With r2SCAN+D3(BJ), we obtain for vanadium-site Pd (Pd_V) in zircon scandium vanadate (substitution level 1/8) a net spin moment of the cell of 1 μB and a largest spin moment on one atom of 0.306 μB.

Calculations on a free-standing 2D crystal of Hf4PtS10 [#12] (2-layer-thick film) with rVV10 yield a cleavage energy of 0.40 J/m².

Calculations on MgBeSe2(010) surface [#8] (5.8 Å thin film) with r2SCAN+D3(BJ)-ATM yield a surface energy of 0.61 J/m².

Calculations on D019 Fe3Ga with HISS yield a density of states within about 0.4 eV of the Fermi level of 0.309 states/eV per atom, a spin polarisation near the Fermi level of -27.13 % and a largest spin moment on one atom of 3.034 μB. As measured, Fe3Ga (Fm-3m) has an ordered moment of 1.7 μB (for Fe).

With r2SCAN, we obtain for Zn-site Cd (Cd_Zn) in stannite CZGSe [#121] (substitution level 1/4) a lattice constant a of 5.629 Å, a lattice constant c of 11.16 Å, a mean distance from the doped site to its 4 nearest neighbours of 2.629 Å and a change in volume per atom of 1.567 %.

With r2SCAN, we obtain for the (001) surface of NiTa2O6 [P42/mnm] (18.0 Å film) a largest spin moment on one atom of 1.698 μB.

Calculations on Se-site Bi (Bi_Se) (site 3 of 7) in Zr2Pt2SSe7 [#156] (substitution level 1/21) with HSE06+D3(BJ) yield a substitution energy of 2.84 eV.

With HSE12, we obtain for Zr2Co3Si4(110) surface [#64] (7.2 Å thin film) a calculated band gap of 0.00 eV.